Calculations on ScAlN2 (space group I41/amd) (-4.5% biaxial strain in the (110) plane) with DFT-HSE06 yield a strain normal to the (110) plane of 2.624 %. With r²SCAN+D3(BJ)-ATM, we obtain for ZnS (space group P63mc) (under uniaxial strain of -0.5% in the [1-100] direction) an energy relative to the unstrained cell of 0.153 meV/atom and a uniaxial stress, positive in tension of -0.511 GPa. With rev-vdW-DF2, we obtain for M'-YTaO4 (space group P2/c) (biaxial ε∥ = -1%, (010) plane) a theoretical smallest direct gap of 4.529 eV. Measurements on unstrained YTaO4 (C2/c) find a band gap of 5.0 eV (transmittance). Calculations on Mg2ZrIn5 (space group C222) with DFT-r2SCAN (remark: doubtful: the cell and its end members may not have kept one structure) yield an energy of mixing from MgZr3 and MgIn3 in the I4/mmm structure of -95.63 meV/atom. Calculations on TiCu2Ag (space group P4mm) with TM yield a density of states within about 0.2 eV of the Fermi level of 0.812 states/eV per atom and a mean Fermi velocity of 3.610 10⁵ m/s. With PET-OMAD-S (machine-learned potential), we obtain for Cs3AuSeS (space group R3c) an elastic constant C44 of 5.30 GPa, a Poisson's ratio (Hill average) of 0.352, a longitudinal speed of sound in a polycrystal of 2.194 km/s, a transverse speed of sound in a polycrystal of 1.049 km/s and an elastic Debye temperature of 102.1 K. With DFT-r2SCAN, we obtain for Zn4SeS2Te (space group Cm) a mean distance from S to its 4 nearest neighbours of 2.386 Å and a mean distance from Se to its 4 nearest neighbours of 2.454 Å. Calculations on PtAu2 (space group C2/m) with DFT-PBEsol yield a lowest optical phonon at the zone centre (negative if imaginary) of 79.08 cm⁻¹. With DFT (LDA), we obtain for Rb2ZnO2 (space group I4/mmm) (remark: doubtful: it includes the strain energy of another functional's geometry) a formation energy of -1.45 eV per atom. Calculations on Ti2W7 (space group P-3m1) with r²SCAN-L yield a theoretical band gap of 0.00 eV. Calculations on CuSnS3 (space group R-3) with HSE06+D3(BJ) (remark: without LO-TO splitting) yield a highest zone-center phonon of 358 cm⁻¹. Calculations on GaBNP (space group Pmc21) with DFT-PBEsol yield a shear modulus (Hill average) of 103.4 GPa, a Young's modulus (Hill average) of 256.9 GPa, a Poisson's ratio (Hill average) of 0.242, a Vickers hardness (empirical estimate) of 15.61 GPa and a longitudinal speed of sound in a polycrystal of 8.266 km/s. Calculations on half-Heusler ZrCoAs (biaxial ε∥ = -2.4%, (001) plane) with DFT-HSE06 yield a theoretical band gap of 1.86 eV. Calculations on PtTiNb2S8 (space group P3m1) (biaxial ε∥ = +2.4%, (0001) plane) with rVV10 yield a volume of 20.5 Å³ per atom. With HSEsol, we obtain for TiRu7 (space group Fm-3m) a theoretical band gap of 0.00 eV. Calculations on In2AlP3 (space group P63mc) with PET-MAD-S 1.6+D3(BJ) (machine-learned potential) yield a volume of 23.6 Å³ per atom. With DFT-r2SCAN, we obtain for RbClF6 (space group R-3m) a density of 3.107 g/cm³, a mean distance to the nearest neighbour of 1.942 Å, a lattice constant c of 7.416 Å and a mean distance from the Cl site to its 6 nearest neighbours of 1.795 Å. With TPSS, we obtain for PtAlGe (space group F-43m) a density of states within about 0.2 eV of the Fermi level of 0.337 states/eV per atom and a mean Fermi velocity of 9.080 10⁵ m/s. Calculations on A15 Mo3Sn (space group Pm-3n) (-2% biaxial strain in the (001) plane) with DFT-HSE06 yield a density of states within about 0.2 eV of the Fermi level of 0.456 states/eV per atom, an energy relative to the unstrained cell of 21.41 meV/atom and a mean in-plane stress, positive in tension of -10.79 GPa. Calculations on Ni2Ga2Ge (space group C2/m) with DFT (LDA) yield a volume of 13.2 Å³ per atom. Calculations on Cs5H3F2 (space group C2/m) with DFT-PBEsol (remark: without LO-TO splitting) yield a highest zone-center phonon of 661 cm⁻¹. Calculations on NiAl2 (space group Fm-3m) with DFT-r2SCAN yield a formation energy of -0.45 eV per atom. With DFT-PBEsol, we obtain for MgGdCu2 (space group Fm-3m) a formation energy of -0.16 eV per atom. Calculations on TiNbP2 (space group P-3m1) with RPA@r²SCAN yield a formation energy of -1.05 eV per atom. With revM06, we obtain for cubic Na3Sb (space group Fm-3m) (+1% uniaxial strain along [001], other dimensions held) a theoretical smallest direct gap of 2.628 eV, an energy relative to the unstrained cell of -0.063 meV/atom and a uniaxial stress, positive in tension of 0.241 GPa. Experimentally, Na3Sb (hexagonal, Na3As type, P63/mmc) has a band gap of 1.1 eV (n-type). Calculations on half-Heusler HfRhBi with DFT-r2SCAN (remark: without LO-TO splitting) yield a highest zone-center phonon of 185 cm⁻¹. With DFT-PBEsol, we obtain for HfTaCu (space group P4/nmm) a formation energy of 0.06 eV per atom. Calculations on SrAl2Se4 (space group P4/nbm) with MACE-MPA-0+D3(BJ) (machine-learned potential) yield a volume of 26.1 Å³ per atom. With DFT-HSE06, we obtain for TaNb5S6 (space group P-31m) (biaxial ε∥ = +1%, (0001) plane) a lowest optical phonon at the zone centre (negative if imaginary) of 86.88 cm⁻¹. With DFT-r2SCAN, we obtain for CaSbAsO6 (space group P312) (remark: without LO-TO splitting) a highest zone-center phonon of 709 cm⁻¹. With DFT-PBEsol, we obtain for Li4HgN2 (space group R-3m) an elastic constant C13 of 29.63 GPa, an elastic constant C33 of 234.8 GPa, an elastic constant C44 of 37.01 GPa, a Poisson's ratio (Hill average) of 0.227, a longitudinal speed of sound in a polycrystal of 4.827 km/s and a transverse speed of sound in a polycrystal of 2.871 km/s. With MACE-MPA-0 (machine-learned potential), we obtain for Ba2TiPbO6 (space group Fm-3m) a formation energy of -2.52 eV per atom.